Simulation summary

SnCd2SSe2 [P3m1, No. 156] by r2SCAN -> lattice parameter a 4.057 Å, c 9.874 Å, ρ 6.294 g/cm^3, average nearest-neighbor distance ⟨dNN⟩ 2.826 Å
Ni8Ga [I4/mmm, No. 139] by r2SCAN+rVV10 -> net spin moment 0.5 μ_B/atom
InGa3AsBi3 [Amm2] by LDA -> cell volume per atom 30 Å^3/atom
Al5AsSb4 [Imm2, No. 44] by PET-MAD-S 1.6 (machine-learned potential) -> ΔHf -0.3 eV atom⁻¹
La3YO [Pm-3m], at 1 GPa by r2SCAN -> lattice parameter a 5.161 Å, ρ 6.300 g/cm^3, average nearest-neighbor distance ⟨dNN⟩ 2.794 Å, shortest O–neighbor distance in the first coordination shell 2.581 Å, first-shell O bond distance (max.) 2.581 Å, volume change -1.831 %
tungsten disulfide [R-3m, No. 166] by r2SCAN+rVV10 -> lowest Γ-point phonon frequency excluding acoustic modes (imaginary reported as negative) 221.3 cm⁻¹
tungsten ditelluride [R3m, No. 160], +3% (0001) biaxial strain, out-of-plane dimension fixed by HSE06 -> calculated energy gap 0.9 eV; vs lab value: WTe2 (1T' monolayer, Pmn21): band gap = 0.06 eV (monolayer, film, ARPES)
BaAu4ZnIn [I-4m2, No. 119] by GAM -> cell volume per atom 24 Å^3/atom
Ge3Si [P-4m2, No. 115], at a pressure of 4 GPa by HSE06 -> calculated smallest valence-to-conduction band gap at the same k-point 1.209 eV
Be3ZnSe4 [P-43m, No. 215], at a pressure of 10 GPa by HSE06 -> lattice parameter a 5.105 Å, ρ 5.097 g/cm^3, average nearest-neighbor distance ⟨dNN⟩ 2.193 Å, shortest Se–neighbor distance in the first coordination shell 2.173 Å, first-shell Se bond distance (max.) 2.330 Å, volume change -10.13 %
Mg2Y2LuIn [P-3m1, No. 164] by MS-PBEl -> cell volume per atom 26 Å^3/atom
MgZn3S2Te2 [C2, No. 5] by HISS -> lowest Γ-point phonon frequency excluding acoustic modes (imaginary reported as negative) 72.81 cm⁻¹
RbGaGeBrCl5 [P1, No. 1] by PBEsol -> cell volume per atom 30 Å^3/atom
MgZn2Se3 [Cmc2_1, No. 36] by r2SCAN -> average electron effective mass 0.16 m_e
Li4ZrS4 [I-42m, No. 121] by PET-OMAD-S+D3(BJ) (machine-learned potential) -> lowest Γ-point phonon frequency excluding acoustic modes (imaginary reported as negative) 113.1 cm⁻¹
TiIrRhPt [Pmmm, No. 47], +3% [100] uniaxial strain, lateral dimensions fixed by PBEsol -> N(E) within ~0.2 eV of EF 0.539 states/eV per atom, mean Fermi speed 4.947 10⁵ m/s, energy relative to the unstrained structure 17.07 meV per atom, uniaxial stress σ (positive in tension) 12.38 GPa